Calculated properties

Within DFT (r2SCAN), ThCrH8 (space group Amm2) is found to have a largest local moment of 1.31 μ_B, a magnetization of 0.30 T, an unsigned degree of spin polarisation at E_F of 7 % and an energy gain of the FM state over the most stable alternative spin configuration of 17.1 meV per magnetic atom.
Within DFT (r2SCAN), Co2AsO6 (space group C2/m, #12) is found to have a largest local moment of 0.87 μ_B, a magnetization of 0.12 T and an energy gain of the FM state over the most stable alternative spin configuration of 45 meV per magnetic atom.
CoCl2·2H2O (space group C2/m, #12) was studied in r2SCAN+rVV10, where its largest local moment equals 2.52 μ_B, its magnetization equals 0.00 T and its energy gain of the FM state over the most stable alternative spin configuration equals -2 meV per magnetic atom. As measured, it has an ordered moment of 3.3 μB (for Co) and a saturation moment per atom of 0.3333 μB (in a saturating field, 4 K, magnetization).
Within DFT-PBE, V2Mn3Li2F12 (space group P312, #149) is found to have a largest local moment of 4.22 μ_B, a magnetization of 0.45 T and an energy gain of the FM state over the most stable alternative spin configuration of -40 meV per magnetic atom.
Within DFT (r2SCAN), SnIr4Gd (space group F-43m, #216) is found to have a largest local moment of 7.05 μ_B, a magnetization of 0.69 T, an unsigned degree of spin polarisation at E_F of 55 % and an energy gain of the FM state over the most stable alternative spin configuration of 15 meV per magnetic atom.
HgBa2 (space group P4/mmm, #123) was studied in DFT (r2SCAN), where its largest local moment equals 0.09 μ_B, its magnetization equals 0.01 T, its unsigned degree of spin polarisation at E_F equals 16 % and its energy gain of the FM state over the most stable alternative spin configuration equals 29 meV per magnetic atom.
Within DFT-PBE, TbFeH3 (space group Pm-3m) (remark: 4f moments left out) is found to have a largest local moment of 1.46 μ_B, a magnetization of 0.00 T, an unsigned degree of spin polarisation at E_F of 0.0 % and an energy gain of the FM state over the most stable alternative spin configuration of -107 meV per magnetic atom.
MnNbSb (space group F-43m, #216) was studied in DFT-PBE, where its largest local moment equals 1.39 μ_B, its magnetization equals 0.21 T, its unsigned degree of spin polarisation at E_F equals 100 % and its energy gain of the FM state over the most stable alternative spin configuration equals 86 meV per magnetic atom.
Within r2SCAN+rVV10, CoK5O2Se (space group P4/mmm, #123) is found to have a largest local moment of 1.68 μ_B, a magnetization of 0.00 T and an energy gain of the FM state over the most stable alternative spin configuration of -5 meV per magnetic atom.
Within r2SCAN+rVV10, CsOsCl6 (space group F-43m) is found to have a largest local moment of 1.64 μ_B, a magnetization of 0.00 T and an energy gain of the FM state over the most stable alternative spin configuration of -13 meV per magnetic atom.
Within DFT (r2SCAN), SrCaCuO3 (space group Imm2) is found to have a largest local moment of 0.46 μ_B, a magnetization of 0.00 T and an energy gain of the FM state over the most stable alternative spin configuration of -78 meV per magnetic atom.
Within DFT (r2SCAN), OsMgLi4O6 (space group C2, #5) (remark: the magnetic order is undecided) is found to have a largest local moment of 0.87 μ_B, a magnetization of 0.00 T and an energy gain of the FM state over the most stable alternative spin configuration of -1 meV per magnetic atom.
VPO4·H2O (space group C2/c, #15) was studied in r2SCAN+U, where its largest local moment equals 1.53 μ_B, its magnetization equals 0.27 T and its energy gain of the FM state over the most stable alternative spin configuration equals 1 meV per magnetic atom.
Fe2MnO2F4 (space group Pnnm, #58) was studied in r2SCAN+U+rVV10, where its largest local moment equals 4.22 μ_B, its magnetization equals 0.00 T and its energy gain of the FM state over the most stable alternative spin configuration equals -168 meV per magnetic atom.
Mn3MgTe4 (space group P63/mmc, #194) was studied in DFT (r2SCAN), where its largest local moment equals 4.41 μ_B, its magnetization equals 0.00 T and its energy gain of the FM state over the most stable alternative spin configuration equals -121 meV per magnetic atom.
Within DFT (r2SCAN), YCa2Ge2Si2 (space group P42/nmc, #137) is found to have a largest local moment of 0.04 μ_B, a magnetization of 0.03 T, an unsigned degree of spin polarisation at E_F of 2 % and an energy gain of the FM state over the most stable alternative spin configuration of 1.4 meV per magnetic atom.
Co3Ni5O10 (space group Cm, #8) was studied in r2SCAN+U, where its largest local moment equals 2.82 μ_B, its magnetization equals 0.07 T, its unsigned degree of spin polarisation at E_F equals 61 % and its energy gain of the FM state over the most stable alternative spin configuration equals -78 meV per magnetic atom.
Within DFT (r2SCAN), KLi2Gd2As3 (space group P-6m2) is found to have a largest local moment of 7.03 μ_B, a magnetization of 0.85 T, an unsigned degree of spin polarisation at E_F of 100 % and an energy gain of the FM state over the most stable alternative spin configuration of 0.0 meV per magnetic atom.
Co3Cu3O8 (space group Imm2, #44) was studied in DFT (r2SCAN), where its largest local moment equals 2.44 μ_B, its magnetization equals 0.00 T, its unsigned degree of spin polarisation at E_F equals 0.0 % and its energy gain of the FM state over the most stable alternative spin configuration equals -59 meV per magnetic atom.
Within DFT (r2SCAN), AlMn3 (space group Fm-3m, #225) is found to have a largest local moment of 3.74 μ_B, a magnetization of 0.74 T, an unsigned degree of spin polarisation at E_F of 8 % and an energy gain of the FM state over the most stable alternative spin configuration of -128 meV per magnetic atom.
Within r2SCAN+U, V3Li4O8 (space group P1, #1) is found to have a largest local moment of 0.75 μ_B, a magnetization of 0.09 T and an energy gain of the FM state over the most stable alternative spin configuration of -18 meV per magnetic atom.
Within r2SCAN+rVV10, TcKF5 (space group C2/c, #15) is found to have a largest local moment of 1.65 μ_B, a magnetization of 0.00 T and an energy gain of the FM state over the most stable alternative spin configuration of -9 meV per magnetic atom.
Within r2SCAN+U, Pd3NiNa4F12 (space group R3, #146) is found to have a largest local moment of 1.72 μ_B and a magnetization of 0.00 T.
Within DFT (r2SCAN), FeMn8Ge (space group I41/amd, #141) is found to have a largest local moment of 3.77 μ_B, a magnetization of 0.00 T, an unsigned degree of spin polarisation at E_F of 0.0 % and an energy gain of the FM state over the most stable alternative spin configuration of -199 meV per magnetic atom.